Calculated properties

rhombohedral ordered OsGe0.25Si0.75 [R3, no. 146] was studied in r2SCAN, where its calculated minimum direct band gap equals 0.62 eV. moganite (SiO2) [C2/c] was studied in r2SCAN, where its volume per atom equals 12.7 Å^3/atom. Experimentally, it has a volume of 12.67 Å³/atom (298 K, diffraction). orthorhombic K1 Rb2 S1 Se3 V1 [Pnma, no. 62] was studied in r²SCAN+rVV10, where its volume per atom equals 31.4 Å^3/atom. Within HSE06, triclinic Hf1 Pb6 Sn2 Te13 Y2 [P-1, no. 2] is found to have a calculated bandgap of 1.33 eV. Within PBEsol, triclinic Ba1 Hg1 Ni2 Pt6 Si8 [P1, no. 1] is found to have a volume per atom of 17.1 Å^3/atom. Within r2SCAN, tetragonal Cu2 Si2 Zr1 (110) [I4/mmm, no. 139] is found to have a γ_surf of 1.58 J/m^2. Within RPBE, tetragonal Ga10 Ni3 Pt2 (103) [I4/mmm, no. 139] is found to have a RPBE adsorption energy of C of 3.46 eV, a RPBE-calculated adsorption energy E_ads for CH3 of 0.42 eV and a RPBE adsorption energy of C relative to that of CH3 of 3.04 eV. trigonal Ca2 Cl1 N2 Nd1 [P-3m1, no. 164] was studied in vdW-DF-cx, where its formation energy from the elements equals -1.69 eV per atom. Within r2SCAN, orthorhombic B1 C2 La3 N1 [Cmcm, no. 63] is found to have a formation energy from the elements of -0.76 eV per atom. cubic F6 Na3 Sc1 (110) [Ia-3, no. 206] was studied in r²SCAN+rVV10, where its γ_surf equals 0.67 J/m^2. orthorhombic Ge8 Hf4 Nb4 Sb4 Te4 Tl1 [Cmmm, no. 65] was studied in r²SCAN+rVV10, where its shear modulus μ equals 42 GPa and its modulus of elasticity equals 104 GPa. orthorhombic Co1 La1 Sn2 (110) [Cmcm, no. 63] was studied in r2SCAN (remark: on (110), N next to La, H to La and Sn), where its E_a(NH3(g) dissociative adsorption, r2SCAN) equals 0.08 eV, its r2SCAN activation energy for dissociation of adsorbed NH3 equals 0.92 eV, its E_TS for NH3 dissociation in r2SCAN equals 0.08 eV and its r2SCAN dissociative adsorption energy of NH3 (adjacent fragments) equals -0.82 eV. Within r²SCAN+rVV10, monoclinic As1 In1 Te1 Zn1 (010) [Cc, no. 9] is found to have a VBM depth below vacuum of 5.23 eV. The (310) surface of Sc2InS4 [Fd-3m] was studied in r2SCAN, where its vacuum work function equals 4.11 eV. Within r²SCANh, monoclinic N1 O27 S1 Ta7 Zn8 [Pm, no. 6] is found to have a D_calc of 6.53 g/cm³ and an energy relative to the most stable decomposition products of 130 meV/atom. ScTi9N9 [P-1] was studied in r2SCAN, where its bulk elastic modulus equals 259 GPa.